Calculated properties

compound & space group & case & experimental value & theory & remark & result \\
\hline
ScB3O6 & #5 & - & - & MACE-MPA-0 (machine-learned potential) & - & average volume per atom 11.9 A^3/atom \\
MgZn3Se4 & Cm & - & - & vdW-DF2 & - & mh* (harmonic average over directions) 0.266 m_0; G_VRH 20.80 GPa; polycrystalline Young's modulus (Hill) 54.54 GPa; Poisson's ratio (Voigt–Reuss–Hill average) 0.311; longitudinal sound velocity vl (polycrystalline) 4.259 km/s \\
MoH & #131 & in the TiH lattice & - & DFT-PBE & - & average nearest-neighbor distance ⟨dNN⟩ 1.868 Å; mean distance d_avg of the 4 nearest atoms from the Mo site 1.868 Å \\
tin dioxide (SnO2) & #15 & - & SnO2 (P42/mnm): volume = 11.92 Å³/atom (diffraction) & DFT-PBEsol & - & average volume per atom 15.0 A^3/atom \\
SnFe2 & #65 & - & - & revPBE & - & N(E) within ~0.4 eV of EF 0.998 states/eV per atom; maximum local spin moment 1.775 μB \\
CuLi2S2 & #82 & - & - & vdW-DF2 & doubtful & N(E) within ~0.4 eV of EF 0.635 states/eV per atom \\
thortveitite-type Mg2As2O7 & C2/m & +2% uniaxial strain along [100] & unstrained Mg2As2O7 (C2/m): volume = 11.77 Å³/atom (diffraction) & DFT-PBE & - & average volume per atom 12.4 A^3/atom \\
ε-ZrH2 & I4/mmm & - & formation enthalpy = -0.567 eV/atom (298 K, calorimetry) & DFT-PBEsol & - & E_f -0.67 eV/atom \\
InB7N8 & #35 & under an applied pressure of 8 GPa & - & optB86b-vdW & - & effective mass of electrons 0.74 m_0 \\
Mn2CoNi & P4/mmm & - & - & DFT-PBEsol & - & average volume per atom 11.5 A^3/atom \\
CuPt-ordered GaP0.5As0.5 & #160 & ε_[0001] = +1.5%, uniaxial & - & r2SCAN+D3(BJ) & - & strain energy per atom 2.300 meV per atom; uniaxial stress σ (positive in tension) 2.337 GPa \\
Sn2PbBaO6 & #123 & ε_[001] = +1%, uniaxial & - & GLLB-SC & - & theoretical VBM–CBM gap 3.26 eV \\
TmCo2Ga3 & Cmcm & - & - & DFT-PBE & - & E_f -0.44 eV/atom \\
NaZnHCl2 & Pmmm & - & - & DFT-PBEsol & - & average volume per atom 16.8 A^3/atom \\
ordered Zr0.5Ti0.5C & #166 & - & - & DFT-PBEsol & without LO-TO splitting & ω_max(Γ) 686 cm^-1 \\
WMoTe4 & - & sheet, -0.8% biaxial strain in its plane & - & HSE06@PBE & - & theoretical lowest direct band-gap energy E_dir 1.587 eV \\
BiSb3S6 & - & 2D form, isotropic in-plane strain of +0.8% & - & PBE+D3(BJ) & - & strain energy per atom 0.924 meV per atom; mean in-plane 2D stress (positive = tensile) 0.681 N/m \\
BiOCl & Pnma & - & BiOCl (P4/nmm): smallest direct gap = 3.5 eV (298 K, optical absorption) & PBE0@PBE & - & theoretical lowest direct band-gap energy E_dir 5.104 eV \\
B4N3P & #187 & - & - & PBE+D3(BJ) & - & theoretical VBM–CBM gap 0.27 eV \\
Co6V6Nd & #191 & - & - & DFT-PBE & - & average volume per atom 13.0 A^3/atom \\
PtSSe & - & 2D form, isotropic in-plane strain of +3% & - & DFT-PBEsol & - & strain energy per atom 21.60 meV per atom; mean in-plane 2D stress (positive = tensile) 2.897 N/m \\
WMoS2Se2 & P-6m2 & +1.5% uniaxial strain along [1-100] & - & LDA (VWN) & - & mh* (harmonic average over directions) 0.725 m_0 \\
AlGaInP3 & #44 & - & - & MACE-MPA-0 (machine-learned potential) & - & E_f -0.42 eV/atom \\
CuPt-ordered GaAs0.5Sb0.5 & - & - & - & DFT-PBE & - & average volume per atom 26.9 A^3/atom \\